Computed values

HfO2 (Pca21); DD-r2SCANH; theoretical largest eigenvalue gap in the neighborhood of the Fermi level 6.796 eV; theoretical HOMO-LUMO energy gap ΔE_HL 6.796 eV; vs observed: HfO2 (P21/c): band gap = 5.9 eV
InGaBP3 (Cm), neutral indium vacancy, 36-atom cell; vdW-DF2; theoretical largest eigenvalue gap in the neighborhood of the Fermi level 0.310 eV; theoretical HOMO-LUMO energy gap ΔE_HL 0.000 eV
AgNCO (R-3); HSE06 hybrid DFT; theoretical largest eigenvalue gap in the neighborhood of the Fermi level 4.228 eV; theoretical HOMO-LUMO energy gap ΔE_HL 4.228 eV
orthorhombic SiS2, tungsten substituting for silicon, 1 in 16; rVV10; theoretical largest eigenvalue gap in the neighborhood of the Fermi level 1.392 eV; theoretical HOMO-LUMO energy gap ΔE_HL 0.451 eV
GeSi11 (Fmm2), In substituting for Si (site 6 of 8), 1 in 33; HSE06 hybrid DFT (remark: doubtful: the cell may not be fully relaxed); theoretical largest eigenvalue gap in the neighborhood of the Fermi level 0.582 eV
SnHfGe2O7 (C2), neutral fluorine interstitial, 33-atom cell; DFT (PBEsol); theoretical largest eigenvalue gap in the neighborhood of the Fermi level 1.938 eV; theoretical HOMO-LUMO energy gap ΔE_HL 0.199 eV
Na4CoO4 (P-1), neutral O vacancy (site 3 of 4), 36-atom cell; r2SCAN+rVV10 (remark: not the ground state); theoretical largest eigenvalue gap in the neighborhood of the Fermi level 1.095 eV; theoretical HOMO-LUMO energy gap ΔE_HL 0.000 eV
ordered Cd0.5Zn0.5Te (P3m1), antimony substituting for tellurium (next to 1 Cd and 3 Zn), 1 in 18; SOGGA11; theoretical largest eigenvalue gap in the neighborhood of the Fermi level 1.507 eV; theoretical HOMO-LUMO energy gap ΔE_HL 0.000 eV